First-principles data

When SnSi5 (P21/m) is calculated with r2SCAN+rVV10, the volume is 22.1 Å³ per atom. We ran DFT-PBE on Ni3Pt (P2/m) (at 4 GPa) and found that its volume is 12.2 Å³ per atom. We ran SevenNet-l3i5 (machine-learned potential) on hcp Co (P63/mmc) (-3% biaxial strain in the (0001) plane) and found that its energy relative to the unstrained cell is 11.51 meV/atom and its mean in-plane stress, positive in tension is -6.292 GPa. We ran DFT-r2SCAN on B2Fe3Ni (Cmcm) (-1% biaxial strain in the (001) plane) and found that its magnetic moment is 1.19 μB per atom. When C (Fd-3m) is calculated with PBEsol0, the calculated smallest direct gap is 7.710 eV. As measured, C (Fd-3m) has a smallest direct gap of 7.3 eV (ultraviolet reflectance with Kramers-Kronig analysis). We ran MACE-MPA-0 (machine-learned potential) on Ag2O4TiZn (P-3m1) and found that its lowest optical phonon at the zone centre (negative if imaginary) is 40.82 cm⁻¹. When V6GeSi (Pm-3) (+0.5% uniaxial strain along [001]) is calculated with PET-OMat-S (machine-learned potential), the energy relative to the unstrained cell is 0.105 meV/atom and the uniaxial stress, positive in tension is 0.611 GPa. When AlGaInP3 (P3m1) is calculated with DFT-PBEsol (remark: without LO-TO splitting), the highest zone-center phonon is 435 cm⁻¹. We ran GFN1-xTB (tight binding) on B1 AsIn (remark: without LO-TO splitting) and found that its highest zone-center phonon is 208 cm⁻¹. Experiment gives AsIn (F-43m) a highest zone-centre phonon of 221.8 cm⁻¹ (polycrystal, 295 K, micro-Raman). We ran PET-OMat-S (machine-learned potential) on NbP (F-43m) and found that its formation energy is -0.07 eV per atom. When MgGeSSe (R3m) is calculated with DFT-PBEsol, the lowest optical phonon at the zone centre (negative if imaginary) is 65.82 cm⁻¹. When CsCl-type AlPt is calculated with CHGNet 0.3.0 (machine-learned potential), the volume is 14.8 Å³ per atom. We ran WC on CaCuOTe (Cmcm) and found that its density of states within about 0.2 eV of the Fermi level is 0.240 states/eV per atom. When CuOSSc (Pmm2) is calculated with MACE-MPA-0 (machine-learned potential) (remark: without LO-TO splitting), the highest zone-center phonon is 412 cm⁻¹. We ran PET-OMat-S (machine-learned potential) on Cs4HfTiCl12 (R-3m) (at 8 GPa) and found that its volume is 24.2 Å³ per atom. We ran DFT-PBEsol on MnPtTe2 (Imm2) (+3.6% biaxial strain in the (001) plane, other dimensions held) and found that its density of states within about 0.2 eV of the Fermi level is 0.646 states/eV per atom, its spin polarisation near the Fermi level is -15.73 %, its largest spin moment on one atom is 3.713 μB and its mean in-plane stress, positive in tension is 5.465 GPa.